Mn5Rh6Si (Immm)
functional: r2SCAN
V/N: 13.7 Å³ per atom

ScMgZnIn (Pmmm)
functional: r2SCAN
V/N: 20.0 Å³ per atom

AuTeI3 (P1)
functional: r2SCAN+rVV10
V/N: 38.5 Å³ per atom

CsAgHfBr6 (P-31c)
functional: r2SCAN+rVV10
V/N: 38.5 Å³ per atom

KAg3Se2 (C2/m)
functional: r2SCAN
V/N: 24.2 Å³ per atom
lab value: volume = 23.98 Å³/atom (diffraction)

C18H32Cl2N12O4Zn (P-1)
functional: r2SCAN+rVV10
V/N: 9.6 Å³ per atom

MgCr2V2S8 (Imm2)
functional: r2SCAN
V/N: 18.8 Å³ per atom

BPSe4 (P222)
functional: r2SCAN+rVV10
V/N: 24.1 Å³ per atom